Calculated properties

compound & space group & system & theory & remark & result & lab value \\
\hline
HfSSe & P3m1, #156 & - & PBE+D3(BJ) & - & elastic stiffness constant C$_{33}$ 44.84 GPa; elastic stiffness constant C$_{44}$ 12.71 GPa & - \\
ZrS2 & P42/nmc & - & LDA (VWN) & doubtful: it includes the strain energy of another functional's geometry & relative energy E$_{rel}$ (reference: Fm$\bar{3}$m structure) -56.04 meV atom⁻¹ & - \\
CuO (cupric oxide) & - & 2D slab, in the SnO lattice & DFT (LDA) & doubtful: it relaxed to a cell whose proportions differ from the given one's by over 8% & density of states within about 0.2 eV of the Fermi energy 1.374 states/eV per atom & - \\
InSe (indium monoselenide) & - & 2D slab, in-plane ε$_{xx}$ = ε$_{yy}$ = +1.5% & TPSS & - & E$_{vac}$ − E$_{CBM}$ 4.58 eV & - \\
TiWO$_{4}$ & Imm2, #44 & - & DFT (PBEsol) & - & bulk modulus B 88 GPa & - \\
ZnCNi$_{3}$ & Pm$\bar{3}$m, #221 & +3% (001) biaxial strain & DFT (PBE) & - & crystal density 7.551 g/cm³; average distance from each atom to its closest neighbor 2.052 Å; minimum distance from Zn to its nearest neighbors 2.681 Å; longest Zn–neighbour distance in the first coordination sphere 2.745 Å & - \\
CaLiSb & P4/nmm, #129 & - & DFT (r2SCAN) & doubtful & electron effective mass m* 0.22 m0 & - \\
MoVS$_{4}$ & P$\bar{6}$m2, #187 & in the TaMoS$_{4}$ lattice & PBE+D3(BJ) & - & density of states within about 0.2 eV of the Fermi energy 0.262 states/eV per atom; spin polarization near E$_{F}$ -52.15 %; maximum atom-resolved spin moment 0.771 μ_B & - \\
CsCuBr3 & C2221 & -1.5% biaxial strain in the (010) plane, other dimensions held & DFT (PBEsol) & - & energy difference ΔE with respect to the unstrained lattice 1.573 meV atom⁻¹; average in-plane stress (tensile positive) -0.547 GPa & - \\
MoW$_{3}$Si$_{8}$ & C2/m, #12 & +3% (010) biaxial strain & DFT (r2SCAN) & - & density of states within about 0.4 eV of the Fermi energy 0.122 states/eV per atom & - \\
NiFe & P$\bar{6}$m2, #187 & - & revTPSS & - & density of states within about 0.2 eV of the Fermi energy 0.837 states/eV per atom; Fermi-surface average of v$_{F}$ 3.414 10⁵ m/s; spin polarization near E$_{F}$ -61.41 %; maximum atom-resolved spin moment 2.598 μ_B & NiFe (alloy, Fm-3m): ordered moment = 2.6 μB (for Fe, neutron diffuse scattering) \\
NiCoSi$_{4}$ & P4/mmm, #123 & -1.5% (001) biaxial strain & DFT (PBEsol) & - & unit cell dimension a 3.719 Å; c 5.422 Å; crystal density 5.093 g/cm³; average distance from each atom to its closest neighbor 2.291 Å; minimum distance from Ni to its nearest neighbors 2.315 Å; longest Ni–neighbour distance in the first coordination sphere 2.315 Å & - \\
SmS (samarium monosulfide) & Fm$\bar{3}$m, #225 & +2% uniaxial deformation along [110], cell otherwise fixed & DFT (PBEsol) & - & computed band-gap energy 0.00 eV & unstrained SmS (black phase, NaCl-type, Fm-3m): band gap = 0.09 eV (single crystal, electrical resistivity) \\
Sn$_{3}$CuAu$_{2}$ & Cm, #8 & (010)-plane biaxial strain: -3%, cell clamped out of plane & DFT (r2SCAN) & - & average distance from each atom to its closest neighbor 2.633 Å; minimum distance from Au to its nearest neighbors 2.561 Å; longest Au–neighbour distance in the first coordination sphere 2.913 Å & - \\
Li2ZrF6 & P-31m & - & DFT (PBEsol) & doubtful & hole effective mass (harmonic mean over directions) 2.186 m0 & - \\
HfSn$_{2}$SiO$_{8}$ & Cmm2, #35 & - & DFT (LDA) & - & hole effective mass (harmonic mean over directions) 1.658 m0 & - \\
PaN (protactinium nitride) & P6$_{3}$/mmc, #194 & - & revTPSS & - & density of states within about 0.2 eV of the Fermi energy 0.944 states/eV per atom; ΔE relative to the B1 phase 523.4 meV atom⁻¹ & - \\
SnSiC$_{2}$ & R3m, #160 & - & PET-OMAD-S (machine-learned potential) & - & ΔH$_{f}$ 0.55 eV atom⁻¹ & - \\
Ni$_{5}$Fe$_{2}$ & C2/m, #12 & - & revPBE & - & magnetic moment 1.18 μB/atom & - \\
AlGa$_{2}$LuO$_{6}$ & Cm, #8 & - & DFT (PBEsol) & - & V/N 11.4 Å³/atom & - \\
SnSe$_{2}$ (tin diselenide) & - & 2D slab & DFT (PBEsol) & without LO-TO splitting & ω$_{max}$(Γ) 259 cm-1 & - \\
Mn$_{2}$SiO$_{4}$ (manganese orthosilicate) & I$\bar{4}$2m, #121 & - & PET-OMat-S (machine-learned potential) & not the ground state & bulk modulus B 86 GPa & Mn2SiO4 (olivine, Pnma): bulk modulus = 128.8 GPa (single crystal, 298 K, adiabatic, Hill average of single-crystal constants, resonance) \\
BaSrTi2O6 & P4/mmm & +2.4% biaxial strain in the (100) plane, other dimensions held & DFT (PBE) & doubtful & hole effective mass (harmonic mean over directions) 1.216 m0; energy difference ΔE with respect to the unstrained lattice 15.80 meV atom⁻¹ & - \\
Ba$_{2}$SnO$_{4}$ (barium orthostannate) & I4/mmm, #139 & in the Ba$_{2}$PbO$_{4}$ lattice & DFT (PBEsol) & - & average distance from each atom to its closest neighbor 2.263 Å; mean distance between the tin site and the 6 closest atoms 2.127 Å & - \\